Calculated properties

According to DFT (PBE), Ba2 Ca1 S6 W1 (space group No. 87) (-2% biaxial strain in the (001) plane) has a strain-induced change in total energy of 5.928 meV atom⁻¹ and an average in-plane stress (tensile positive) of -1.921 GPa.
According to DFT (PBEsol), Nb1 Si2 Ta1 (space group No. 71) has a crystal density of 8.911 g/cc, an average nearest-neighbour interatomic distance of 2.580 Å, an a-axis lattice constant of 3.535 Å, a lattice constant b of 4.628 Å, a unit cell dimension c of 7.519 Å and a mean bond length between the Nb site and its 12 nearest neighbours of 2.824 Å.
According to r2SCAN+rVV10, Bi1 Nb1 O4 (space group No. 65) (remark: doubtful: it includes the strain energy of another functional's geometry) has a formation energy per atom of -2.22 eV/atom.
At the GFN1-xTB (tight binding) level, Al1 Ga4 In1 N6 (space group No. 8) (-1% uniaxial strain along [100]) shows a strain-induced change in total energy of 0.514 meV atom⁻¹ and a uniaxial stress (tension positive) of -1.209 GPa.
At the PBE+D3(BJ) level, Mo1 S1 Se1 (space group No. 164) (+3.6% biaxial strain in the (0001) plane) (remark: doubtful) shows a static dielectric constant of 14.6.
At the rSCAN level, Al1 Ga1 O6 Sc2 (space group No. 8) (+2.4% biaxial strain in the (010) plane) (remark: doubtful) shows a directional harmonic mean hole mass ⟨1/m_h*⟩⁻¹ of 3.116 m_e.
At the DFT (PBEsol) level, 2H-ZnSe (+3% biaxial strain in the (0001) plane) shows a calculated bandgap energy of 1.07 eV. In the lab, unstrained ZnSe (wurtzite, P63mc) shows a band gap of 2.8 eV.
At the PET-OMAD-S (machine-learned potential) level, Pb1 Se4 Sn1 Zn1 (space group No. 82) (-1% uniaxial strain along [001]) shows a strain-induced change in total energy of 0.234 meV atom⁻¹ and a uniaxial stress (tension positive) of -0.244 GPa.
At the PET-OMAD-S (machine-learned potential) level, Hg2 S1 Se1 (space group No. 156) shows a formation energy per atom of -0.19 eV/atom.
According to MS2, Rb2PtC2 (space group P-3m1) has a calculated smallest valence-to-conduction band gap at the same k-point of 1.102 eV.
According to DFT (PBE), rock-salt NbN has a formation energy per atom of -0.98 eV/atom. In experiments on NbN (phase not stated), the formation enthalpy is -59 kcal/mol (298 K).
At the MACE-MPA-0 (machine-learned potential) level, O6 Sn1 Sr2 Zr1 (space group No. 123) shows a V/N of 14.3 A^3/atom.
According to GFN1-xTB (tight binding), 2H-WSe2 has a lowest optical-branch frequency at the BZ center (negative for an imaginary mode) of 23.73 cm^-1.
At the DFT (PBEsol) level, clinocervantite (SbO2) (+1.6% uniaxial strain along [001], other dimensions held) shows an electron effective mass of 0.80 m_e.
At the AM05 level, TaNbC2 (space group P4/mmm) shows a calculated bandgap energy of 0.00 eV.
At the MACE-MPA-0 (machine-learned potential) level, fluorite-type CoSi2 (space group No. 225) (-0.8% biaxial strain in the (001) plane) shows a lowest optical-branch frequency at the BZ center (negative for an imaginary mode) of 307.0 cm^-1.
According to TPSS, rock-salt YbSe (space group No. 225) (+3% biaxial strain in the (001) plane) has a V/N of 26.9 A^3/atom. When unstrained YbSe (Fm-3m) is measured, the volume is 26.09 Å³/atom (diffraction).
At the r2SCAN+rVV10 level, bcc In (remark: doubtful) shows an average electron speed at the Fermi level of 16.12 10⁵ m/s.
According to Tersoff (force field), wurtzite GaAs (space group No. 186) (+3% biaxial strain in the (0001) plane) has a lowest optical-branch frequency at the BZ center (negative for an imaginary mode) of 102.4 cm^-1.
At the DFT (PBEsol) level, HfNb2WN4 (space group Pmm2) (+1.5% biaxial strain in the (001) plane) shows a density of states within about 0.2 eV of the Fermi energy of 0.205 states/eV per atom, a strain-induced change in total energy of 9.414 meV atom⁻¹ and an average in-plane stress (tensile positive) of 9.642 GPa.
According to DFT (PBEsol), Mg2GeO4 (space group Fd-3m) (+2% biaxial strain in the (110) plane, other dimensions held) has an average nearest-neighbour interatomic distance of 1.887 Å, a min. O–1NN distance of 1.804 Å and a longest center-to-vertex distance in the O coordination polyhedron of 1.808 Å.
At the PBE0@PBE level, Al1 Ga1 N2 (space group No. 8) (+2% biaxial strain in the (100) plane, other dimensions held) shows a calculated bandgap energy of 4.57 eV.
At the DFT (PBE) level, full-Heusler MnCo2Ge (remark: without LO-TO splitting) shows a maximum zone-center phonon frequency (no LO-TO splitting) of 264 cm^-1.
According to vdW-DF, Ag1 Al2 Cu1 (space group No. 8) (-0.8% uniaxial strain along [001]) has a V/N of 16.3 A^3/atom.
At the PET-MAD-S 1.6 (machine-learned potential) level, Al1 As2 Cu1 P2 (space group No. 5) (-1% biaxial strain in the (001) plane) shows a strain-induced change in total energy of 1.838 meV atom⁻¹ and an average in-plane stress (tensile positive) of -1.555 GPa.
According to vdW-DF-cx, C2 Ge1 O6 (space group No. 5) has an electron effective mass of 0.77 m_e.
At the r2SCAN meta-GGA level, Ga2LuAlO6 (space group R3) (+1% uniaxial strain along [0001]) shows a directional harmonic mean hole mass ⟨1/m_h*⟩⁻¹ of 2.152 m_e.
At the CHGNet 0.3.0 (machine-learned potential) level, CdCuO2 (space group P4/mmm) (remark: without LO-TO splitting) shows a maximum zone-center phonon frequency (no LO-TO splitting) of 451 cm^-1.
At the MACE-MPA-0+D3(BJ) (machine-learned potential) level, Ga1 N5 Sc3 Y1 (space group No. 160) shows a Voigt–Reuss–Hill shear modulus of 126.3 GPa, an E_VRH of 312.4 GPa, a single-crystal elastic constant C11 of 374.3 GPa, a single-crystal elastic constant C12 of 116.2 GPa, a single-crystal elastic constant C13 of 97.85 GPa and a single-crystal elastic constant C33 of 407.3 GPa.
According to DFT (PBE), an isolated sheet of In6 S1 Se4 Te1 (+1.6% uniaxial strain in its plane, at right angles to a shortest lattice vector) (remark: doubtful) has an IP of 5.80 eV.
At the vdW-DF-C09 level, Ag1 Co1 Si2 (space group No. 31) (at 1.5 GPa) shows a V/N of 13.9 A^3/atom.
At the MACE-MPA-0 (machine-learned potential) level, Ag7 Au1 In1 Pb1 (space group No. 6) shows a V/N of 20.1 A^3/atom.